Q: What does r2SCAN+rVV10 give for GeO (P21/c)?
A: The total magnetic moment per atom is 0.00 μB per atom.

Task: estimate the DFT-HSE06 result for Mn3YO5 (R-3m).
Answer: calculated minimum direct energy gap 1.83 eV

Task: estimate the DFT-r2SCAN result for Ru8VTi2ScGe3As (P4/mmm) (no spin).
Answer: volume 13.8 Å³ per atom

Q: What does DFT-r2SCAN give for Cd5TiK (P21/m)?
A: The total magnetic moment per atom is 0.00 μB per atom.

Task: estimate the r2SCAN+U result for Ga6FeCu5O13 (P-6m2).
Answer: theoretical density 6.03 g/cc and decomposition energy ΔEd (compound minus competing phases) 48 meV per atom

Q: What does r2SCAN+U give for tetragonal Cr2NiO4 (remark: the magnetic order is undecided)?
A: The total magnetic moment per atom is 0.14 μB per atom.
Measurements on it find a net moment of 0.0429 μB/atom.

Task: estimate the DFT-r2SCAN result for LaSc3InN5 (P1).
Answer: ΔEf -1.55 eV/atom

Q: What does DFT-r2SCAN give for Au2FeZr5 (P4mm)?
A: The volume is 20.0 Å³ per atom.

Task: estimate the r2SCAN+rVV10 result for In6Tl5AuCs8 (R-3c).
Answer: theoretical density 5.71 g/cc and cohesive energy 2.14 eV/atom

Task: estimate the DFT-r2SCAN result for ZnHfMoO6 (P312).
Answer: volume 11.3 Å³ per atom

Q: What does DFT-r2SCAN give for SiB24C (P-4n2)?
A: The ΔEf is -0.04 eV/atom.

Q: What does r2SCAN+U give for V5InO12 (C2/c)?
A: The stabilization energy of the best altermagnetic state over the best non-altermagnetic state is -0.1 meV per magnetic atom.

Q: What does r2SCAN+rVV10 give for IrO(NO3)2 (Cmcm)?
A: The ΔEf is -0.36 eV/atom.

Q: What does HSE06 fit to orders, Monte Carlo give for Ni2CuO3 (Ama2) (transition: Néel) (remark: from a model that lacks a coupling along its rows)?
A: The Néel temperature from HSE06 energy mapping is 264 K.

Q: What does DFT-r2SCAN give for ErFeZn2 (P-3m1)?
A: The theoretical density is 8.48 g/cc, the decomposition energy ΔEd (compound minus competing phases) is 51 meV per atom and the D(EF) is 0.62 per eV per atom.

Q: What does r2SCAN+U give for FeKO2 (Cc)?
A: The total magnetic moment per atom is 0.00 μB per atom.